formula	space group	system	expt.	theory	result
Li3TlGa2O6	Cmc21	-	-	HSE	theoretical band gap 2.24 eV
triclinic MgAl<sub>8</sub>V<sub>3</sub>O<sub>16</sub>	P1	-	-	r2SCAN+U	shear modulus 108 GPa; modulus of elasticity 277 GPa
monoclinic Ge<sub>3</sub>Se<sub>4</sub>(110) surface	C2/m	-	-	r²SCAN	WF 5.20 eV
tetragonal VGa<sub>3</sub>	I4/mmm	-	-	r2SCAN+rVV10	mass per unit volume 7.58 g/cm^3; formation energy with respect to competing phases 62 meV/atom; cohesive energy per atom 3.72 eV atom⁻¹; density of states at the Fermi level 0.19 per eV per atom
chalcopyrite CuAlTe<sub>2</sub>	-	-	band gap 2.18 eV (single crystal, 80 K, absorption edge from transmission and reflection), band gap 2.06 eV (approximate)	HSE	theoretical lowest direct bandgap 2.27 eV; theoretical electronic band gap E<sub>g</sub> with SOC included 2.04 eV
Y7AlTcSi7O28	P1	-	-	r²SCAN	mass per unit volume 4.18 g/cm^3; formation energy with respect to competing phases 59 meV/atom; cohesive energy per atom 6.74 eV atom⁻¹
monoclinic Zr<sub>7</sub>Ni<sub>8</sub>RuAs<sub>8</sub>	Pm	-	-	r²SCAN	formation energy -0.84 eV atom⁻¹
tetragonal Ti<sub>5</sub>CuAl<sub>4</sub>(001) surface	P4/m	-	-	r²SCAN	surface energy σ 2.25 J/m²
tetragonal Mg<sub>12</sub>Hg<sub>3</sub>SnTe<sub>16</sub>	P-4m2	ISPIN = 1	-	HSEsol	formation energy -0.79 eV atom⁻¹
rhombohedral Ti<sub>3</sub>WP<sub>2</sub>O<sub>12</sub>	R-3c	-	-	HSE	theoretical band gap 2.93 eV
B2 FeCo	Pm-3m	-	ordered moment 3.05 μB (ordered CsCl type, for Fe, approximate), saturation magnetisation 2.433 T (wairauite)	r²SCAN	maximum local moment m<sub>max</sub> 3.09 μB; spontaneous magnetization 2.46 T; magnitude of the spin polarisation of the Fermi-level density of states 18 %; energy gain of the FM state over the most stable alternative spin configuration 339 meV per magnetic atom
orthorhombic NaFeO<sub>3</sub>	Imma	-	-	r2SCAN+U	formation energy -1.23 eV atom⁻¹